Simulation summary

When SiN2O7 in P-1 is calculated with r²SCAN+rVV10 (remark: the magnetic order is undecided), the magnetic moment is 0.00 Bohr magnetons per atom.

When Zn4InP5 in Cmc21 is calculated with r²SCAN+rVV10, the calculated band-gap energy is 0.78 eV.

We ran r²SCAN+U on FeAlO3 in R3c and found that its site magnetic moment (max.) is 3.92 μB, its saturation magnetization is 0.00 T and its lowest energy among non-FM spin configurations, referenced to FM is -138 meV per magnetic atom. Experimentally, FeAlO3 (orthorhombic, Pna21) has a saturation moment per atom of 0.08 μB (powder, approximate, spontaneous magnetization per Fe).

When Ti4VNi2Cu in P4/mmm is calculated with r2SCAN meta-GGA, the magnetic moment is 0.00 Bohr magnetons per atom.

When Ra2Ge in Fm-3m is calculated with r2SCAN meta-GGA, the bulk elastic modulus is 20 GPa.

We ran r2SCAN meta-GGA on Ag2ZrGa in I4/mmm and found that its mean atomic volume is 18.1 Å³/atom.

When Mn(N2H4)(SO4) in Pccn is calculated with r2SCAN meta-GGA, the ΔH_f is -0.96 eV atom⁻¹.

We ran r2SCAN meta-GGA on NbVMn4 in F-43m and found that its magnetic moment is 0.00 Bohr magnetons per atom.

We ran rev-vdW-DF2 on BeBr2 in Pmc21 and found that its mean atomic volume is 24.3 Å³/atom. When BeBr2 (Ibam) is measured, the volume is 26.77 Å³/atom (diffraction).

We ran r²SCAN+U on Y2NiSiO6 in I41/acd and found that its volumetric mass density is 5.03 g/cm³ and its signed distance to the hull of all other phases (positive above) is 84 meV atom⁻¹.

We ran r2SCAN meta-GGA on CaFeIn in Cmmm and found that its mean atomic volume is 23.4 Å³/atom.

We ran r2SCAN meta-GGA on ZrGe2N4 in R-3 and found that its magnetic moment is 0.00 Bohr magnetons per atom.

When LaPtIn in P-62m is calculated with r2SCAN meta-GGA, the magnetic moment is 0.00 Bohr magnetons per atom.

When CuSc2O3(TeO3) in Pc is calculated with r²SCAN+rVV10, the ΔH_f is -2.39 eV atom⁻¹.

We ran r²SCAN+rVV10 on MgCoTe3 in P21 and found that its volumetric mass density is 5.72 g/cm³, its signed distance to the hull of all other phases (positive above) is 113 meV atom⁻¹, its atomisation energy per atom is 3.28 eV atom⁻¹ and its D(E_F) is 0.18 per eV per atom.

We ran r2SCAN meta-GGA on VMn3 in Immm and found that its mean atomic volume is 14.2 Å³/atom.

When CoBr2 in Pna21 is calculated with HSE06 hybrid DFT, the site magnetic moment (max.) is 2.61 μB, the saturation magnetization is 0.00 T and the lowest energy among non-FM spin configurations, referenced to FM is -24 meV per magnetic atom. Measurements on CoBr2 (P-3m1) find an ordered moment of 2.8 μB (for Co, neutron diffraction).

When Ti2RuO5 in Pmn21 is calculated with r²SCAN+U, the volumetric mass density is 5.39 g/cm³, the signed distance to the hull of all other phases (positive above) is 60 meV atom⁻¹ and the D(E_F) is 0.15 per eV per atom.

We ran GW (G₀W₀@HSE06) on CaLaMgTaO6 in Pc (start: HSE06) and found that its calculated band-gap energy is 6.95 eV.

We ran r2SCAN meta-GGA on Cr2CoGa in P4/mmm and found that its ΔH_f is 0.00 eV atom⁻¹.

We ran the relaxation of a second structure type (r²SCAN) on half-Heusler YPdSb in F-43m and found that its calculated Kohn–Sham gap of the ZrBeSi-type phase is 0.00 eV.

When MoMn2As2 in C2/m is calculated with r²SCAN+rVV10 (remark: the magnetic order is undecided), the magnetic moment is 0.00 Bohr magnetons per atom.

We ran r2SCAN meta-GGA on LiV2Mo4N8 in Pbam and found that its ΔH_f is -0.85 eV atom⁻¹.

When Ag3VO4 in Pmn21 is calculated with r2SCAN meta-GGA, the ΔH_f is -1.22 eV atom⁻¹.

We ran r²SCAN+U+rVV10 on Mn3Si2O9 in Cm and found that its mean atomic volume is 11.3 Å³/atom.

We ran r2SCAN meta-GGA on YCuS2 in Pnma and found that its mean discharge potential against lithium with a lower cut-off of 0.05 V is 0.78 V, its specific capacity for lithium down to 0.05 V is 495 mAh/g and its volumetric change when discharged against lithium to a 0.05 V cut-off is 63 %.

When CaLa3Mg5 in P63/mmc is calculated with r2SCAN meta-GGA, the ΔH_f is 0.02 eV atom⁻¹.

When MnCoAs in F-43m is calculated with r2SCAN meta-GGA, the site magnetic moment (max.) is 3.46 μB, the saturation magnetization is 0.82 T, the magnitude of the spin polarization at the Fermi level is 98 % and the lowest energy among non-FM spin configurations, referenced to FM is 105 meV per magnetic atom.

When FeO2 in C2/m is calculated with r2SCAN meta-GGA, the volumetric mass density is 4.38 g/cm³, the signed distance to the hull of all other phases (positive above) is 159 meV atom⁻¹ and the atomisation energy per atom is 4.71 eV atom⁻¹.

We ran GGA-PBEsol on LiNbFeGa in F-43m and found that its bulk elastic modulus is 148 GPa.

We ran HSE06 hybrid DFT on SbS2 in P21 and found that its calculated direct band gap is 1.81 eV.

We ran PET-MAD, harmonic, on a structure that the potential relaxed and DFT didn't on AsF in P21 and found that its lowest zone-center optical phonon frequency (MLIP, imaginary shown as negative) is 2 cm^-1, its ML-potential frequency of the top Gamma-point phonon excluding the LO shift is 700 cm^-1, its lowest vibrational wavenumber among modes that double the unit cell (machine-learned force field, negative when imaginary) is 1 cm^-1 and its MLIP maximum phonon frequency is 700 cm^-1.